Calculated properties

Compound	Symmetry	Case	Theory	Calculated band gap [eV]	expt.
GaB3N2Sb2	P3m1, #156	-	rev-vdW-DF2	0.00	-
NaLaTi2O6	Amm2, #38	-	HSEsol	3.41	-
cubic CsPbCl3	-	-	HSE06	2.91	-
CoPtSi2	P21	-3% biaxial strain in the (001) plane, other dimensions held	PBE	0.00	-
Rb2Ni3S4	Fmmm	-	PBE	0.67	-
calcite (CaCO3)	-	+2.25% shear deformation between [1-100] and [0001]	HSE06@PBE	7.22	-
FeNiO2	P2/m, #10	-	LDA	0.00	-
TiSnS4	P3m1, #156	(0001) biaxial strain, ε∥ = +2%, ε⊥ = 0	LDA	0.32	-
1T-SnSe2	-	uniaxially strained by +3% along [1-100], zero transverse strain	GW (G₀W₀@PBE)	0.62	unstrained SnSe2 (P-3m1): band gap = 1.05 eV (approximate value)
BaSrHf2O6	P4/mmm	at 10 GPa	PBE	3.85	-
BaSr2Ti3O9	Cmmm, #65	-	WC	1.77	-
ordered Mg0.25Zn0.75O	P3m1, #156	(0001) biaxial strain, ε∥ = +2.4%, ε⊥ = 0	PBE0+D3(BJ)	3.43	Mg0.25Zn0.75O (alloy, P63mc): band gap = 3.83 eV (film, optical absorption)
AlPO4	I-4, #82	(001) in-plane biaxial strain of +2%	GW (G₀W₀@PBE)	8.96	unstrained AlPO4 (phase not stated): optical gap = 8.1 eV
In2GaP3	Imm2, #44	-	HSE06@PBE	1.78	-
ordered PdSe0.5Te0.5	-	free-standing 2D crystal	RPBE	0.00	-
ordered Ga0.6Al0.4N	I-4m2, #119	+2% uniaxial deformation along [100]	HSE06+D3(BJ)	3.48	Ga0.6Al0.4N (alloy, wurtzite, P63mc): band gap = 4.22 eV (film, 295 K, optical transmission)